crystal	symmetry	system	method	remark	volume per atom [Å3/atom]	expt.
body-centered cubic Nb	-	ε_biax = +1.6% in the (110) plane	HSE06 hybrid DFT	-	17.8	unstrained Nb (Im-3m): volume 17.98 Å³/atom (diffraction)
ordered Hf₀.₅Ti₀.₅Si₂	No. 22	ε_biax = +1.2% in the (001) plane	r2SCAN meta-GGA	-	15.3	-
PbCdSTe	No. 160	pressurized to 0.5 GPa	PET-MAD-S 1.6 (machine-learned potential)	-	27.1	-
C₆F₄I₂	No. 14	-	r²SCAN+D3(BJ)	-	17.6	volume 17.39 Å³/atom (180 K, diffraction)
intermetallic MnGa₂Al₆	No. 174	-	SOGGA	-	15.5	-
CrRhGa	P3m1	-	GGA-PBEsol	doubtful	13.1	-
ordered PbS₀.₂₅Se₀.₅Te₀.₂₅	No. 66	-	GGA-PBEsol	-	28.9	-
C10H10Br2N2	P-1	at 3 GPa	rVV10	-	10.0	-
ordered Ba₀.₅Sr₀.₅O₂	No. 12	-	GGA-PBEsol	-	15.4	-
MgSi₂O₅	No. 63	-	HSE06 hybrid DFT	-	9.4	-
C₁₀H₈As₃O₆Ta	No. 5	-	r²SCAN+rVV10	-	13.2	-
RuIrNi2Al4	Pmm2	+0.75% biaxial strain in the (001) plane	GGA-PBEsol	-	12.7	-
ordered InAs₀.₈₇₅Sb₀.₁₂₅	No. 115	ε_biax = +2.4% in the (001) plane	HSE12	-	29.6	-
intermetallic Hf₈Cr	No. 139	-	PET-OMat-S (machine-learned potential)	-	21.2	-
vanadium aluminum fluoride VAlF₅	No. 71	-	GGA-PBEsol	-	12.0	-
technetium palladium oxide TcPdO₄	No. 14	ε_biax = -1.5% in the (001) plane	MACE-MPA-0 (machine-learned potential)	-	11.3	-